Calculated properties

[DFT (PBE)] HgZnSTe (space group Pmm2, #25), -0.8% biaxial strain in the (001) plane (remark: without LO-TO splitting): maximum zone-center phonon frequency (no LO-TO splitting) = 227 cm^-1
[RPBE+D4] cubic gallium monophosphide (remark: without LO-TO splitting): maximum zone-center phonon frequency (no LO-TO splitting) = 371 cm^-1 [experiment: highest zone-centre phonon 364.2 cm⁻¹ (far-infrared ellipsometry)]
[MACE-MPA-0 (machine-learned potential)] KTiHf2O6 (space group C2/m) (remark: without LO-TO splitting): maximum zone-center phonon frequency (no LO-TO splitting) = 620 cm^-1
[PBE+D3(BJ)] epsilon-InSe (space group P-6m2) (remark: without LO-TO splitting): maximum zone-center phonon frequency (no LO-TO splitting) = 225 cm^-1 [experiment: highest zone-centre phonon 226 cm⁻¹ (Raman scattering)]
[DFT (PBEsol)] InAlN2 (space group P4/mmm) (remark: without LO-TO splitting): maximum zone-center phonon frequency (no LO-TO splitting) = 629 cm^-1
[r2SCAN meta-GGA] RuNi (space group P4/mmm, #123) (remark: without LO-TO splitting): maximum zone-center phonon frequency (no LO-TO splitting) = 235 cm^-1
[DFT (PBEsol)] TaNbN2 (space group Imm2, #44) (remark: without LO-TO splitting): maximum zone-center phonon frequency (no LO-TO splitting) = 599 cm^-1
[SevenNet-l3i5 (machine-learned potential)] Zr4S7Se (space group R3m, #160) (remark: without LO-TO splitting): maximum zone-center phonon frequency (no LO-TO splitting) = 327 cm^-1
[PET-OMat-S (machine-learned potential)] MgCd (space group Fd-3m, #227) (remark: without LO-TO splitting): maximum zone-center phonon frequency (no LO-TO splitting) = 208 cm^-1
[EAM (force field)] NiCoAl2 (space group R3m, #160) (remark: doubtful: it relaxed to a cell whose proportions differ from the given one's by over 8%; without LO-TO splitting): maximum zone-center phonon frequency (no LO-TO splitting) = 313 cm^-1
[GFN1-xTB (tight binding)] Ti4AlN3 MAX phase, +2% biaxial strain in the (0001) plane (remark: without LO-TO splitting): maximum zone-center phonon frequency (no LO-TO splitting) = 468 cm^-1 [experiment: unstrained Ti4AlN3 (P63/mmc): highest zone-centre phonon 596 cm⁻¹ (highest Raman-active mode, E1g, Raman spectroscopy)]
[DFT (PBEsol)] AlN (space group Fm-3m) (remark: without LO-TO splitting): maximum zone-center phonon frequency (no LO-TO splitting) = 466 cm^-1 [experiment: AlN (F-43m): highest zone-centre phonon 646 cm⁻¹ (film, infrared spectroscopic ellipsometry)]